Simulation summary

| Compound | Space group | System | Theory | Remark | Result | measured |
|---|---|---|---|---|---|---|
| PtSi2As2 | Pmmn | - | r2SCAN | - | atomic volume 21.2 A^3/atom | - |
| Y2Cl3 | C2/m, No. 12 | - | r2SCAN+D4 | - | theoretical band gap Eg 0.87 eV | optical gap 1.14 eV (at room temperature, from optical reflectance, on a pressed powder) |
| Al2Ba | P6/mmm, No. 191 | - | r2SCAN | - | resistivity ρ at 300 K 63.2 μΩ·cm | - |
| KCs2Sb | F-43m, No. 216 | - | HSE06 | - | theoretical lowest direct bandgap 1.62 eV | - |
| ReTlO4 | P213, No. 198 | - | r2SCAN | - | atomic volume 19.0 A^3/atom | ReTlO4 (P21/c): volume 18.22 Å³/atom (diffraction) |
| Rb2KScCl6 | Fm-3m | - | HSE06 | - | theoretical band gap Eg 5.71 eV | - |
| HgNa2O2 | I4/mmm, No. 139 | - | r2SCAN+rVV10 | - | highest value of the Brillouin figure n⁷p²/(ρv) 264 10⁻⁹ m² s/kg; pressure coefficient of the mean refractive index 10.38 10⁻³ per GPa; stress-optical constant C_max 12.44 per TPa; largest longitudinal-mode acousto-optic figure of merit 14.43 10⁻¹⁵ s³/kg | - |
| LiBeB3N4 | P63/mmc | - | r2SCAN+rVV10 | - | atomic volume 9.1 A^3/atom | - |
| LuHSe2 | Cmc21, No. 36 | - | r2SCAN+D3 | - | magnetic moment 0.00 Bohr magnetons per atom | - |
| Ag2K3Cl5 | Imm2, No. 44 | - | r2SCAN | - | atomic volume 27.0 A^3/atom | - |
| ReLi4NaO6 | C2, No. 5 | - | r2SCAN | - | electron effective mass m* 2.41 m0 | - |
| Be2Cs3I7 | P63, No. 173 | - | r2SCAN+rVV10 | - | theoretical band gap Eg 3.54 eV | - |
| ThTe2 | P4/nmm, No. 129 | - | r2SCAN+D4 | - | E_f -1.31 eV/atom | - |
| Ag2BaSb2 | I4/mmm, No. 139 | - | r2SCAN, from the Fermi surface | - | average plasma frequency 3.47 eV | - |
| InCsSiF6 | P3m1, No. 156 | - | r2SCAN+rVV10 | - | magnetic moment 0.00 Bohr magnetons per atom | - |
| PbSbF5 | Imm2, No. 44 | - | r2SCAN+rVV10 | - | E_f -2.44 eV/atom | - |
| PdSr2LiH5 | P4mm, No. 99 | - | r2SCAN | - | magnetic moment 0.00 Bohr magnetons per atom | - |
| AgPbBiF8 | I-4 | start: HSE06 | G0W0 from HSE06 with spin-orbit coupling | - | theoretical band gap Eg 3.53 eV | - |
| Tb4Si3O12 | I-43d, No. 220 | - | r2SCAN | 4f levels left out | theoretical band gap Eg 5.13 eV | - |
| Bi7PdNa8Sb2 | P4/mmm, No. 123 | - | r2SCAN+rVV10 | - | transparency bandwidth above the lowest plasmon energy 0.00 eV; bandwidth of hyperbolic dispersion 1.25 eV; chroma √(a*² + b*²) 1; CIELAB L* 84; redness (a*) -1; b* component in CIE L*a*b* color space 1 | - |
| Cu2Sb | P4/nmm, No. 129 | - | linear response in PBEsol | - | EPC constant λ 0.32 | - |
| RuYPO | P4/nmm, No. 129 | - | r2SCAN | - | magnetic moment 0.00 Bohr magnetons per atom | - |
| AgPt7 | Fm-3m, No. 225 | - | PBEsol | - | ω_log 11.7 meV; London penetration depth λL in the clean limit 32 nm; superconducting coherence length in the clean limit 1957 nm; twice the first moment of the Eliashberg function α²F(ω) 69 meV² | - |
| Bi2SeS2 | R-3m, No. 166 | - | r2SCAN+rVV10 | - | min ω_opt(Γ) 42 cm^-1; ω_max(Γ) with LO–TO splitting 260 cm^-1; average frequency ω_avg of the polar lattice vibrations 85 cm^-1 | - |
| NeHfCl3 | P63/mmc | - | r2SCAN | - | magnetic moment 0.00 Bohr magnetons per atom | - |
| ReCsO4 | I41/a, No. 88 | - | HSE06 | - | theoretical band gap Eg 5.96 eV | - |
| rock-salt LaSe | Fm-3m, No. 225 | - | r2SCAN+rVV10, at 300 K with vibrations | - | vibrationally corrected r²SCAN volume at 300 K 28.37 A^3/atom | volume 27.65 Å³/atom (diffraction) |
| L12 Pt3Hf | Pm-3m, No. 221 | - | r2SCAN | - | magnetic moment 0.00 Bohr magnetons per atom | - |
| alpha-B2O3 | - | - | HSE06, of the electrons alone, at long wavelengths | - | birefringence 0.008; refractive index 1.600 | size of the birefringence 0.033 (hexagonal), refractive index 1.648 (hexagonal, at 589 nm, only one index listed) |
| GaSe | R3m, No. 160 | - | HSE06 | - | theoretical band gap Eg 2.28 eV | band gap 2.0 eV |
| MoCdMg2O6 | R3, No. 146 | - | r2SCAN with independent particles and HSE06's gap | - | IPA optical dielectric constant 4.97; Abbe's number 13.3; spread in the absorption edge across light polarizations 0.00 eV; theoretical maximum solar cell efficiency for a film 500 nm thick 0.5 %; optical absorption coefficient α at 589 nm 0.00 per μm | - |
| Li2AlO2F | P-3m1 | gap: HSE06, wavelength: 589, thickness: 500 | r2SCAN with independent particles and HSE06's gap | - | spread in the absorption edge across light polarizations 0.37 eV; optical absorption coefficient α at 589 nm 0.00 per μm; IPA optical dielectric constant 2.51; Abbe's number 95.2 | - |